DFT results

compound  symmetry  case  functional  remark  result  experiment
CoRhIr2  No. 99  -  r2SCAN meta-GGA  -  net magnetic moment 0.57 μB/atom  -
LiMgH3  No. 161  (10-14)-oriented surface  r2SCAN meta-GGA  -  surface energy 0.73 J/m2  -
V3Tc3MnRu  No. 99  (001)-oriented surface  r²SCAN+rVV10  -  surface energy 2.57 J/m2  -
Mn7C  No. 2  -  r2SCAN meta-GGA  -  density 6.59 g/cm³; energy above competing phases 53 meV/atom; cohesive energy 3.77 eV/atom; states at Fermi level 0.50 per eV per atom  -
LaPdSb  No. 186  -  r2SCAN meta-GGA  -  density 7.96 g/cm³; energy above competing phases -96 meV/atom; cohesive energy 4.79 eV/atom; states at Fermi level 0.14 per eV per atom  -
Cs2TeI4Cl2  No. 12  -  the RPA on the volume (on r²SCAN's orbitals)  -  volume by the RPA 40.41 Å³ per atom  -
NiAl2ZrN4  No. 31  -  r2SCAN meta-GGA  -  density 4.63 g/cm³; energy above competing phases 212 meV/atom; cohesive energy 5.72 eV/atom  -
Ta2Ni3CuGa2  No. 224  -  r2SCAN meta-GGA  -  net magnetic moment 0.00 μB/atom  -
Fe2NiPdAl4  No. 123  -  r²SCAN+rVV10  -  shear modulus 86 GPa; Young's modulus 218 GPa  -
GaSnSe2  No. 156  -  rev-vdW-DF2  -  volume 28.3 Å³/atom  -
cubic SrF2  -  -  r2SCAN meta-GGA  -  shear modulus 36 GPa; Young's modulus 92 GPa  shear modulus 35 GPa (298 K, ultrasonic pulse superposition), Young's modulus 90 GPa (cubic, 293 K, polycrystal average from single-crystal data)
rock-salt ZrC  -  -  r2SCAN meta-GGA  -  shear modulus 171.7 GPa; Young's modulus 413 GPa  shear modulus 172 GPa (single crystal, 298 K, carbon-deficient, C/Zr 0.89-0.94), Young's modulus 402 GPa
MgZn3Al4O10  No. 26  spin-unpolarized  r2SCAN meta-GGA  -  volume 9.5 Å³/atom  -
SrCaZnGeS5  No. 61  -  r2SCAN meta-GGA  -  net magnetic moment 0.00 μB/atom  -
Ra2Mn3CuAs3Te  No. 129  -  r2SCAN meta-GGA  -  calculated band gap 0.55 eV  -
ZnNiO2  No. 227  -  r²SCAN+U  -  formation energy -1.41 eV/atom  -
YInW2N6  I-4m2  -  r2SCAN meta-GGA  -  net magnetic moment 0.00 μB/atom  -
WFeBi2  Cm  -  r²SCAN+rVV10  the magnetic order is undecided  largest atomic moment 3.13 μB; magnetisation 0.30 T; size of the spin polarisation at Fermi level 13 %; lead of parallel spins over the best other order 1 meV per magnetic atom  -
K7Mg3Ru2Nb2O12F9  No. 129  -  r2SCAN meta-GGA  -  volume 12.4 Å³/atom  -
Au2SnMoS6  No. 1  -  r²SCAN+rVV10  -  volume 23.0 Å³/atom  -
Mg8Co3Cu5Sb8  R3m  -  r2SCAN meta-GGA  -  density 5.97 g/cm³; energy above competing phases 53 meV/atom; cohesive energy 3.09 eV/atom; states at Fermi level 0.27 per eV per atom  -
Ag3VO4  No. 161  -  DD-r²SCANH with spin-orbit coupling  -  calculated band gap 2.74 eV  -
Mg2CoB2  No. 55  -  r2SCAN meta-GGA  -  formation energy 0.15 eV/atom  -
Mn4Rh2IrPt  I4/mmm  (112) surface  r2SCAN meta-GGA  -  work function 4.31 eV  -